Simulation summary

We ran PBEsol on a nanosheet of BiSbSe3 (+1.2% equibiaxial in-plane strain) and found that its E_strained − E_unstrained is 2.110 meV atom⁻¹ and its average in-plane stress σ_2D (+ tensile, − compressive) is 1.011 N/m.

We ran revPBE on Ni2AuPb in Fm-3m (on the lattice of Ni2AuSn) and found that its electronic DOS in a window of about ±0.2 eV centered on the Fermi energy is 0.649 states/eV per atom, its average v_F is 5.468 10⁵ m/s and its maximum spin magnetic moment on a single atom is 0.000 Bohr magnetons.

When iron chromium sulfide (FeCr2S4) in Fd-3m (under 5 GPa pressure) is calculated with r2SCAN, the magnetic moment per atom is 0.29 Bohr magnetons per atom. Experimentally, FeCr2S4 (normal spinel, Fd-3m) at ambient pressure has a saturation moment per atom of 0.2686 μB (single crystal, 4.2 K, SQUID magnetometry).

When Ga2NP in P3m1 (P3m1 order with 50% unlike pairs) is calculated with PBE, the lattice parameter a is 3.552 Å, the lattice parameter c is 11.82 Å, the calculated density is 4.744 g/cm3 and the average nearest-neighbor distance ⟨d_NN⟩ is 2.089 Å.